Lattice constant a, by material and method

### cristobalite-type GeO2 (P41212)
| source | value | notes |
|---|---|---|
| DFT-HSE06 | 5.094 Å | calculated |
| DFT-r2SCAN | 4.983 Å | calculated |
| DFT-PBE | 5.094 Å | calculated |
| DFT-PBEsol | 4.981 Å | calculated |
| experiment | 4.99 Å | α-cristobalite type |

### Zn2VO4 (Fd-3m)
| source | value | notes |
|---|---|---|
| DFT-r2SCAN | 8.381 Å | calculated |
| experiment | 8.38 Å | inverse spinel |
| experiment | 8.4 Å | spinel |

### La3CuSnSe7 (P63)
| source | value | notes |
|---|---|---|
| DFT-HSE06 | 10.77 Å | calculated |
| DFT-r2SCAN | 10.77 Å | calculated |
| experiment | 10.721 Å | hexagonal |

### YbZn2As2 (P-3m1)
| source | value | notes |
|---|---|---|
| DFT-r2SCAN | 4.155 Å | calculated |
| experiment | 4.16 Å | powder, Guinier X-ray diffraction |